First-principles data

rutile SnO2 [P42/mnm, #136], (100) surface, film 11.9 angstroms in thickness; DFT (PBEsol); E_vac − E_VBM 8.1 eV; vs observed: SnO2 (rutile, P42/mnm): ionisation energy = 8.5 eV
PbGeBr2I2 [P2/m, #10], nanosheet, number of layers: 2; DFT-LDA; E_vac − E_VBM 6.4 eV